Computed values

crystal & method & atomic volume [Å^3/atom] & experiment \\
\hline
B1 InN & PET-MAD-S 1.6 (machine-learned potential) & 12.6 & InN (P63mc): volume 15.39 Å³/atom (diffraction) \\